DFT results

HSE06 predicts that tetragonal PbAu2F8 in #89 has a calculated least direct gap of 3.92 eV, a density of 4.37 g/cm³ and an energy above competing phases of 26 meV/atom.

PBE predicts that hexagonal NaCaSbO3 in #173 has a density of 3.98 g/cm³ and a cohesive energy of 4.39 eV/atom.

r2SCAN+U gives tetragonal Sr2YFe3O8 in #123 a formation energy of -2.6 eV/atom.

r2SCAN predicts that orthorhombic Sr3LaNi2O8 in #38 has a formation energy of -2.5 eV/atom.

r2SCAN predicts that monoclinic Sr2YVO6 in #14 has a calculated least direct gap of 2.00 eV.

r2SCAN predicts that Ti2Mn2AlC3 in P63/mmc has a density of 5.17 g/cm³, an energy above competing phases of 0 meV/atom, a cohesive energy of 5.87 eV/atom and a states at Fermi level of 0.25 per eV per atom.

PBE predicts that hexagonal TaMnSi in #189 has a shear modulus of 113.6 GPa and a Young's modulus of 287 GPa.

r2SCAN gives KLiMnSe2 in I-4m2 a density of 3.56 g/cm³, an energy above competing phases of -11 meV/atom and a cohesive energy of 3.44 eV/atom.

r2SCAN+rVV10 predicts that monoclinic CaIBr in #12 has a formation energy of -2.1 eV/atom.

PBE gives tetragonal CsInTe2 in #140 a density of 4.98 g/cm³ and a cohesive energy of 2.70 eV/atom.

r2SCAN fit to orders, Monte Carlo predicts that orthorhombic KCrBr3 in #62 has a Curie temperature by the fit to orders of 237 K.

PBE gives Ti5Sb2S3 in R-3m a shear modulus of 60 GPa and a Young's modulus of 154 GPa.

r2SCAN+D4 gives monoclinic Sc2SbS3I3 in #11 a volume of 31 Å³/atom.

r2SCAN+U gives FeO in P42/m a volume of 17 Å³/atom. In the lab, FeO (R-3m) shows a volume of 10.07 Å³/atom (8 K, diffraction).

r2SCAN+rVV10 gives triclinic LiNiF3 in #1 a density of 4.11 g/cm³ and an energy above competing phases of 19 meV/atom.

r2SCAN gives tetragonal Cs2TlScF6 in #87 an electronic permittivity by r2SCAN of 2.53.